DFT results

## LiGaSe2 (P-4m2)
hybrid DFT (HSE06) results
calculated Eg (direct): 2.359 eV
observed: LiGaSe2 (Pna21): band gap 3.3 eV (powder, diffuse reflectance)